DFT results

CoGa5 (I4/mcm) / GGA-PBEsol / mean density of states in a window of roughly ±0.4 eV centred on EF 0.384 states/eV per atom
AgIn2Te3I (Cm, no. 8), (010) slab, 11.1 Å slab / r2SCAN meta-GGA / surface formation energy 0.33 J/m²
MnS (I-4m2) / PBEsol+DMFT / largest paramagnetic-state d-shell local moment at long times 4.704 μ_B / largest instantaneous d-shell magnetic moment 4.735 μ_B
Ti3Se (I-4, no. 82) / r2SCAN+SOC / mean density of states in a window of roughly ±0.4 eV centred on EF 0.777 states/eV per atom
Ni2PTe2 (P6_3/mmc, no. 194), Fe_Ni defect, substituted fraction x = 1/12 / vdW-DF2 / mean density of states in a window of roughly ±0.4 eV centred on EF 0.588 states/eV per atom
BaTa2Se2S4 (Cm, no. 8) / PET-MAD-S 1.6 (machine-learned potential) / shear modulus (VRH average) 14.95 GPa / VRH-averaged elastic modulus E 39.75 GPa / highest Γ-point phonon frequency of the simulation cell 421.9 cm^-1 / isotropic Poisson ratio (VRH) 0.330 / polycrystalline longitudinal elastic wave velocity vl 3.365 km s⁻¹ / shear sound speed (polycrystalline) 1.695 km s⁻¹
Ga3Al2N2P3 (I-4m2, no. 119), (100) slab, 5.4 Å slab / HSE12s / conduction band minimum below the vacuum level 4.68 eV
K2ThAu2Te4 (C2/m, no. 12), (010) slab, 9.1 Å slab / GGA-PBEsol / VBM depth below vacuum 3.91 eV
Ga2AlAs3 (C2), (100) surface, 18.0 Å film / vdW-DF3-opt2 (remark: doubtful: it includes the strain energy of another functional's geometry) / surface formation energy 0.84 J/m²
tritin tetroxide (P2_1/c, no. 14), Pb_Sn defect (3-fold site), substituted fraction x = 1/12 / HSE06 hybrid DFT / theoretical largest energy gap near the Fermi level 2.588 eV / theoretical E_gap (HOMO-LUMO) 2.588 eV [observed: Sn3O4 (P21/c): band gap = 2.61 eV (nanostructure, diffuse reflectance)]
BaCd (Pm-3m, no. 221), (110) slab, 11.7 Å slab / GGA-PBEsol / surface formation energy 0.49 J/m²
TiIrGe (P6_3/mmc, no. 194), Zr_Ti defect, substituted fraction x = 1/12 / r2SCAN+rVV10 / ΔE_sub -0.06 eV
Ta3Cr8Ga (P3m1, no. 156), Mo_Cr defect (site 2 of 4), substituted fraction x = 1/24 / WC / mean density of states in a window of roughly ±0.4 eV centred on EF 0.828 states/eV per atom
LaRhGa (P63/mmc), (11-20) surface, 8.7 Å film / GGA-PBEsol / mean density of states in a window of roughly ±0.2 eV centred on EF 0.732 states/eV per atom
MgAlNO (Pca2_1, no. 29) / GGA-PBEsol / shear modulus (VRH average) 75.25 GPa / VRH-averaged elastic modulus E 194.0 GPa / isotropic Poisson ratio (VRH) 0.289
In3Ga3N4As2 (P3m1, no. 156), Sn_Ga defect (site 2 of 3), substituted fraction x = 1/9 / r2SCAN meta-GGA / mean density of states in a window of roughly ±0.4 eV centred on EF 0.161 states/eV per atom